Simulation summary

crystal & symmetry & system & theory & remark & top optical phonon [cm-1] & experiment \\
\hline
Be4ZnS5 & I-4m2 & - & PET-OMat-S+D3(BJ) (machine-learned potential) & without LO-TO splitting & 656 & - \\
Mo4HfSiN2 & P-6m2 & - & HSE & without LO-TO splitting & 479 & - \\
Ta4CoW5 & P4/mmm & - & PET-OMat-S (machine-learned potential) & without LO-TO splitting & 216 & - \\
GaFeZr2C & P4/mmm & - & GGA-PBEsol & not the ground state; without LO-TO splitting & 768 & - \\
Co2FeGe & P4/mmm & - & GGA-PBEsol & without LO-TO splitting & 292 & - \\
ReSTe & P6_3mc & - & optB88-vdW & without LO-TO splitting & 367 & - \\
Ba4TaNbO9 & P3c1 & - & MACE-MPA-0 (machine-learned potential) & without LO-TO splitting & 679 & - \\
C6H6N2O2Te & P-1 & at 2 GPa & PET-OMat-S+D3(BJ) (machine-learned potential) & without LO-TO splitting & 3316 & - \\
V9Mo4 & R-3m & - & GGA-PBEsol & without LO-TO splitting & 403 & - \\
SnPtCd & F-43m & - & GGA-PBEsol & without LO-TO splitting & 143 & - \\
SnNiPd2 & P4/mmm & - & DFT-LDA & without LO-TO splitting & 233 & - \\
Ni5Ge2Si3 & P2/m & - & MACE-MPA-0 (machine-learned potential) & without LO-TO splitting & 342 & - \\
In2Au6Ag & C2/m & - & SevenNet-l3i5 (machine-learned potential) & without LO-TO splitting & 124 & - \\
CaO6I2 & C2/c & - & MACE-MPA-0 (machine-learned potential) & without LO-TO splitting & 764 & - \\
ZrU2 & P6/mmm & - & PET-MAD-S 1.6 (machine-learned potential) & without LO-TO splitting & 146 & - \\
CoAg2SiTe4 & I-42m & - & MACE-MPA-0 (machine-learned potential) & without LO-TO splitting & 270 & - \\
SnAg4Au4 & I4/mmm & - & MACE-MPA-0 (machine-learned potential) & without LO-TO splitting & 126 & - \\
AlCo3Rh3Ta & Amm2 & - & MACE-MPA-0 (machine-learned potential) & without LO-TO splitting & 300 & - \\
Al2FeMn2B2 & Cmmm & - & SevenNet-0 (machine-learned potential) & doubtful: it relaxed to a cell whose proportions differ from the given one's by over 8%; without LO-TO splitting & 751 & - \\
Ni6Ga2Cd & C2/m & - & PET-OMat-S (machine-learned potential) & without LO-TO splitting & 252 & - \\
CO2 & Pnma & at 4 GPa & rev-vdW-DF2 & without LO-TO splitting & 2350 & CO2 (alpha-CO2 (cubic), Pa-3): highest zone-centre phonon 2344 cm⁻¹ (film, 65 K, infrared transmission spectroscopy) \\
PdS & P6_3/mmc & biaxially strained by -2% in the (0001) plane & MACE-MPA-0 (machine-learned potential) & without LO-TO splitting & 200 & unstrained PdS (tetragonal PdS, P42/m): highest zone-centre phonon 400.1 cm⁻¹ (ceramic, 10 K, Raman scattering) \\
ZrCu4Ga & F-43m & - & PET-OMat-S (machine-learned potential) & without LO-TO splitting & 326 & - \\
Hf3Co4Al & R-3m & - & GGA-PBEsol & without LO-TO splitting & 280 & - \\